compound & space group & case & experimental value & functional & remark & V/N [Å³/atom] \\
\hline
Ru4MnSi3 & I4/mmm, no. 139 & - & - & HSE06 hybrid DFT & - & 12 \\
C6H12N2S4 & P-1, no. 2 & at 1 GPa & - & rVV10 & - & 10 \\
Na3K2Br5 & C2/m, no. 12 & - & - & DFT (PBEsol) & - & 30 \\
HgMgS2 & Pmc21, no. 26 & - & - & r2SCAN meta-GGA & - & 24 \\
NiAg2CuIn2 & P3m1 & -3% biaxial strain in the (0001) plane & - & DFT (PBEsol) & - & 16 \\
BiLa4S7 & P-4m2, no. 115 & at 4 GPa & - & HSE06 hybrid DFT & - & 23 \\
Ge & Pm-3n & - & Ge (Fd-3m): volume = 22.64 Å³/atom (298 K, diffraction) & MACE-MPA-0 (machine-learned potential) & - & 20 \\
CrBaF6 & R-3m, no. 166 & ferromagnetically ordered & CrBaF6 (R-3m): volume = 13.83 Å³/atom (diffraction) & r2SCAN meta-GGA & - & 14 \\
NbCo3NiAg & R3m & - & - & HSE06 hybrid DFT & doubtful & 13 \\
Ag3PS4 & P-43m, no. 215 & - & Ag3PS4 (Pmn21): volume = 21.32 Å³/atom (diffraction) & r2SCAN meta-GGA & - & 22 \\
In2Ir4WMo & P4/mmm, no. 123 & - & - & r2SCAN meta-GGA & - & 16 \\
Hg2Mn3MgTe6 & C2, no. 5 & - & - & HSE06 hybrid DFT & - & 34 \\
Ni2ZrSi2 & I4/mmm, no. 139 & +1% biaxial strain parallel to (100) & unstrained Ni2ZrSi2 (I4/mmm): volume = 13.61 Å³/atom (diffraction) & MACE-MPA-0 (machine-learned potential) & - & 14 \\
B2 SrO & - & at 5 GPa & SrO (Fm-3m) at ambient pressure: volume = 17.01 Å³/atom (diffraction) & rigid-ion Morse (force field) & - & 14 \\
K2Zn3Cd5P2As4 & Fmm2 & - & - & SevenNet-0 (machine-learned potential) & - & 24 \\
Zr5HfC3N3 & Cm, no. 8 & -2.4% biaxial strain parallel to (001) & - & r2SCAN meta-GGA & - & 12 \\
Pd3Al & Pm-3m & - & - & LAK & - & 16 \\
CdAg2GeS3Te & Pc, no. 7 & - & - & DFT (PBEsol) & - & 24 \\
SnCl3Br & Pmn21, no. 31 & at 2 GPa & - & HSE06+D3 & - & 29 \\
PdPt4Fe5 & Pmmm, no. 47 & at 8 GPa & - & SevenNet-0 (machine-learned potential) & - & 13 \\
NpBr4 & I41/amd, no. 141 & +0.75% biaxial strain parallel to (100) & - & DFT (PBEsol) & - & 30 \\
FeCo3Ni4 & Immm & - & - & EAM (force field) & - & 11 \\
B7N3P3As & Imm2, no. 44 & - & - & GFN1-xTB (tight binding) & - & 9 \\
WLiRbO4 & P63, no. 173 & - & - & AM05 & - & 19 \\